Q: What does MGGAC give for chalcopyrite CuInS2?
A: The calculated smallest direct gap is 0.669 eV.
In the lab, CuInS2 (I-42d) shows a band gap of 1.43 eV (chalcopyrite).

Task: estimate the GW (G₀W₀@r²SCAN) result for K2TeBrCl5 [I4mm, #107] (uniaxially strained by +1.2% along [100]).
Answer: calculated smallest direct gap 4.319 eV

Task: estimate the GW (G₀W₀@r²SCAN) result for Li2TiF6 [P42/mnm].
Answer: calculated smallest direct gap 8.769 eV

Task: estimate the DD-RSH-CAM result for Si2H4O2SSe [Pc, #7] (at 1 GPa).
Answer: calculated smallest direct gap 5.745 eV

Q: What does PBE0@PBE give for Hg3Mg5S7Se [P3m1]?
A: The calculated smallest direct gap is 2.202 eV.

Task: estimate the GW (G₀W₀@HSE06) result for CB4Cl6O [R3m, #160] (at 1 GPa).
Answer: calculated smallest direct gap 7.066 eV

Task: estimate the DFT-HSE06 result for α-Mg2V2O7 [P21/c, #14] (uniaxially strained by -3% along [010]).
Answer: calculated smallest direct gap 4.943 eV, E_strain 4.762 meV/atom and uniaxial stress σ (positive in tension) -4.311 GPa

Q: What does DFT-HSE06 give for Rb2Sb2OSe3 [P1, #1]?
A: The calculated smallest direct gap is 2.832 eV.

Q: What does DFT-r2SCAN give for CaTiN2 [P3m1]?
A: The calculated smallest direct gap is 2.338 eV.

Q: What does DD-r²SCANH give for NaInTiF6 [P312, #149]?
A: The calculated smallest direct gap is 5.053 eV.

Q: What does HSE06@PBE give for RbYCl2Br2 [R3m, #160]?
A: The calculated smallest direct gap is 5.666 eV.

Task: estimate the EV93 result for Ba4ZnO5 [I4, #79].
Answer: calculated smallest direct gap 2.969 eV

Task: estimate the DFT-HSE06 result for Ti2FePdSb2 [I-42d, #122] (at 5 GPa).
Answer: calculated smallest direct gap 1.394 eV

Task: estimate the DFT-HSE06 result for coesite (SiO2) [C2/c, #15] (+2% (100) biaxial strain).
Answer: calculated smallest direct gap 7.494 eV and median photon energy hν for optical transitions 15.47 eV
Experimentally, unstrained SiO2 (P42/mnm) has an optical gap of 8.75 eV (single crystal, 290 K, optical absorption threshold).

Q: What does DFT (LDA) give for Cd3STe2 [Imm2] (-1% biaxial strain in the (001) plane)?
A: The calculated smallest direct gap is 0.428 eV.

Q: What does HSE06+D3(BJ) give for Hf2SnS5Se [P3m1, #156]?
A: The calculated smallest direct gap is 2.248 eV and the median photon energy hν for optical transitions is 5.969 eV.

Task: estimate the HSEsol result for BiTaO4 [P2/c] (on the lattice of InTaO4).
Answer: calculated smallest direct gap 3.463 eV
In experiments on unstrained BiTaO4 (P-1), the band gap is 3.06 eV (powder, UV-vis diffuse reflectance).

Q: What does DD-r²SCANH give for SrSc2S4 [I422, #97]?
A: The calculated smallest direct gap is 3.365 eV.

Q: What does DFT-r2SCAN give for SbInO3 [Pnma]?
A: The calculated smallest direct gap is 2.349 eV.

Q: What does DFT-r2SCAN give for N [Immm] (at 6 GPa)?
A: The calculated smallest direct gap is 7.488 eV.
In experiments on N2 (Pa-3), the optical gap is 8.5 eV (film, 6 K, VUV absorption).

Q: What does DFT-r2SCAN give for ordered Cd0.25Hg0.25Zn0.5S [I-42m, #121] (uniaxially strained by -1% along [001])?
A: The calculated smallest direct gap is 1.428 eV.

Task: estimate the r²SCAN+D3(BJ)-ATM result for C5H6N2O4 [P-1, #2] (+2% (010) biaxial strain).
Answer: calculated smallest direct gap 3.621 eV

Task: estimate the r²SCAN+D3(BJ) result for C6H6N2O4S [Cc, #9].
Answer: calculated smallest direct gap 2.923 eV

Task: estimate the DFT-HSE06 result for CsInBiH [P3m1].
Answer: calculated smallest direct gap 0.480 eV